* BaSrZrSnO6 [Pmmm], 1 + 1 superlattice: DFT-PBE volume 14.6 Å3/atom
* InGaAl2P4 [Pm], 1 + 1 superlattice: PBE+D3 volume 21.9 Å3/atom
* tetragonal SrTiO3 [No. 99]: MACE-MPA-0 (machine-learned potential) volume 12.3 Å3/atom [measured: SrTiO3 (Pm-3m): volume = 11.91 Å³/atom (diffraction)]
* TiAlW4 [Cmme], 2 + 2 superlattice: EAM (force field) volume 16.6 Å3/atom
* WMoSeSTe2 [P3m1], 1 + 1 superlattice: rev-vdW-DF2 volume 22.0 Å3/atom
* orthorhombic TiVO4 [No. 65], 1 + 1 superlattice: PET-OMat-S (machine-learned potential) volume 10.5 Å3/atom
* trigonal TaNbC2 [No. 164]: SevenNet-0 (machine-learned potential) volume 11.3 Å3/atom
* AgAuY2O4 [P-6m2]: DFT-PBEsol volume 16.2 Å3/atom
* monoclinic Co2Ni2SiGe3 [No. 6], 1 + 1 superlattice: vdW-DF-cx volume 12.9 Å3/atom
* monoclinic Si3CSn2 [No. 8]: revPBE volume 20.6 Å3/atom
* Mg2CdAsP [Pmm2], 1 + 1 superlattice: DFT-PBEsol volume 20.3 Å3/atom
* rhombohedral ScInAlGaO6 [No. 146], 2 + 2 superlattice: MACE-MPA-0 (machine-learned potential) volume 10.8 Å3/atom
* tetragonal AgAuCu2Sn2 [No. 123], 2 + 2 superlattice: DFT-r2SCAN volume 18.2 Å3/atom
* trigonal NaTi2O3 [No. 164]: SevenNet-l3i5 (machine-learned potential) volume 10.4 Å3/atom
* trigonal PdPtTe2Se2 [No. 156], 1 + 1 superlattice: SevenNet-l3i5 (machine-learned potential) (remark: doubtful: it relaxed to a cell whose proportions differ from the given one's by over 8%) volume 24.2 Å3/atom
* anatase HfO2: SevenNet-l3i5 (machine-learned potential) volume 14.2 Å3/atom [measured: HfO2 (P21/c): volume = 11.53 Å³/atom (diffraction)]